CaMgNiGa₂ (#123), under 3 GPa by DFT (r2SCAN) → lattice parameter a 4.528 Å, c 4.628 Å, crystallographic density Dx 4.595 g/cm³, average nearest-neighbour interatomic distance 2.461 Å, shortest bond length from Ca to its first coordination sphere 3.202 Å, maximum distance from Ca to its first-shell neighbors 3.237 Å
CoPt (#51), under 20 GPa by DFT-PBEsol → near-Fermi-level density of states (DOS, window half-width ≈ 0.2 eV) 0.972 states/eV per atom, ⟨vF⟩ 3.428 10⁵ m/s, degree of spin polarisation around EF -53.52 %, polycrystalline shear modulus in the Voigt-Reuss-Hill approximation 118.0 GPa, polycrystalline Young's modulus (Hill) 318.0 GPa, highest spin moment of any atom 1.827 μ_B; vs expt.: CoPt (P4/mmm): ordered moment = 1.7 μB (for Co, on a powder); CoPt (phase not stated) at ambient pressure: Young's modulus = 196.13 GPa (tempered after quenching, partly ordered)